LiFePO4 (Pnma)
functional: vdW-DF2
mean atomic volume: 11 A^3/atom
measured: volume 10.39 Å³/atom (293 K, diffraction)

hcp Gd (P63/mmc)
functional: LAK
magnetic moment: 7.9 μB per atom
measured: saturation moment per atom 7.63 μB (hcp)

spinel Yb2CdS4
functional: r2SCAN0
remark: in its own antiferromagnetic order
magnetic moment: 0.0 μB per atom

perovskite KMgF3 (Pm-3m)
functional: PBEsol
total (electronic + ionic) dielectric constant: 7
measured: static permittivity 5.39 (single crystal, infrared reflectivity at room temperature)

sphalerite (ZnS)
functional: r2SCAN+D3
shear modulus (isotropic average): 35.8 GPa
polycrystalline Young's modulus E: 93.7 GPa
isotropic Poisson ratio ν: 0.308
C11: 110 GPa
C12: 67.2 GPa
C13: 67.2 GPa
measured: shear modulus 31.5 GPa (sphalerite, 298 K), Young's modulus 87.6 GPa, Poisson's ratio 0.28 (multispectral grade), C11 104.62 GPa (cubic, single crystal, 298 K, constant E), C12 65.3 GPa (zincblende, 300 K)

KAl3(SO4)2(OH)6 (R-3m)
functional: rev-vdW-DF2
mean atomic volume: 9 A^3/atom
measured: volume 9.42 Å³/atom (diffraction)

gray As (R-3m)
functional: vdW-DF-cx
C33: 54.0 GPa
C44: 50.9 GPa
C66: 50.8 GPa
measured: C33 58.7 GPa (trigonal, single crystal, 298 K), C44 22.5 GPa (trigonal, single crystal, 298 K), C66 50 GPa (single crystal, ultrasonic pulse echo)

Sr2PbO4-type Cd2SnO4, single point on the r2SCAN geometry
functional: PBEsol-1/2
calculated bandgap: 2.9 eV

cubic BaSnO3 (Pm-3m)
functional: PBE
total (electronic + ionic) dielectric constant: 25
measured: static permittivity 18 (cubic perovskite)

Rb2CO3 (P21/c)
functional: optB86b-vdW
ΔHf: -1.9 eV/atom
measured: formation enthalpy -1128 kJ/mol, or -1.9485 eV/atom (298 K)

Na2Ti3O7 (P21/m)
functional: r2SCAN+D4
remark: the highest polar mode's
ωTO(Γ): 915 1/cm

rock-salt MgS (Fm-3m)
functional: B3LYP
shear modulus (isotropic average): 51.8 GPa
polycrystalline Young's modulus E: 126 GPa
isotropic Poisson ratio ν: 0.218
C11: 131 GPa
C12: 46.3 GPa
C13: 46.3 GPa